First-principles data

Task: estimate the r2SCAN+rVV10 result for LuPd3 [Pm-3m].
Answer: cell volume per atom 16.4 Å^3/atom
Experimentally, it has a volume of 16.43 Å³/atom (diffraction).

Task: estimate the HSE06 result for monoclinic Li5CuS3 [C2/c, no. 15].
Answer: cell volume per atom 14.9 Å^3/atom